| Crystal | Space group | Case | Method | Workfunction [eV] | measured |
|---|---|---|---|---|---|
| erbium magnesium silicide Er₄Mg₃Si₂ | No. 10 | (10-2)-oriented surface | r²SCAN | 3.09 | - |
| Fe-Rh-Al compound Fe₃Rh₂Al | No. 123 | (110)-oriented surface | r²SCAN | 4.75 | - |
| BaIr2P2 | C2/c | (31-3) surface | r²SCAN | 3.57 | - |
| full-Heusler Ru₂VGe | - | (110)-oriented surface | r²SCAN | 4.51 | - |
| Sc2CuAs | Cmcm | (101) surface | r²SCAN | 3.82 | - |
| tetragonal tungsten bronze Ba₃Ta₅O₁₅ | - | (110)-oriented surface | r²SCAN | 1.79 | - |
| Zr-W-Re compound Zr₂W₃Re | No. 166 | (21-31)-oriented surface | LDA | 4.07 | - |
| molybdenum phosphide Mo₃P | No. 121 | (110)-oriented surface | r²SCAN+rVV10 | 4.17 | - |
| indium hafnium nitride In₃Hf₆N₄ | No. 187 | (0001)-oriented surface | r²SCAN | 3.97 | - |
| alpha-IrSn₄ | - | (01-12)-oriented surface | r²SCAN | 4.33 | - |
| Ti-Ga compound Ti₅Ga₂ | No. 11 | (100)-oriented surface | GGA-PBEsol | 3.51 | - |
| Ba-Ga compound Ba₂Ga | No. 62 | (210)-oriented surface | r²SCAN+rVV10 | 2.50 | - |
| ytterbium nickel arsenide YbNi₂As₂ | No. 129 | (112)-oriented surface, nonmagnetic calculation | r²SCAN | 4.19 | - |
| Sm₂ReBC | No. 62 | (110)-oriented surface | r²SCAN | 3.00 | - |
| zirconium germanide Zr₂Ge | No. 140 | (211)-oriented surface | r²SCAN | 4.03 | - |
| Mn₂Fe₃GeSi₂ | No. 63 | (001)-oriented surface | r²SCAN | 4.16 | - |
| LaIr2Ga2 | P4/nmm | (101) surface | r²SCAN | 3.29 | - |
| tantalum sulfide TaS₂ | No. 40 | (100)-oriented surface | r²SCAN+rVV10 | 6.06 | TaS2 (P63/mmc): work function 5.6 eV |
| Mn5Si3-type Y₅Si₃ | - | (11-22)-oriented surface | r²SCAN | 3.21 | Y5Si3 (P63/mcm): work function 3.5 eV |
| Zr6Ni7Sn6 | C222 | (101) surface | r²SCAN | 4.17 | - |
| V-Re compound V₂Re | No. 139 | (101)-oriented surface | LDA | 4.13 | - |
| Zn-In compound Zn₄In | No. 63 | (112)-oriented surface | r²SCAN | 4.11 | - |
| cubic NiP₂ | No. 205 | (100)-oriented surface, nonmagnetic calculation | LDA | 5.03 | - |
| Fe-Pd compound Fe₂Pd₇ | No. 162 | (2-1-11)-oriented surface | r²SCAN | 4.91 | - |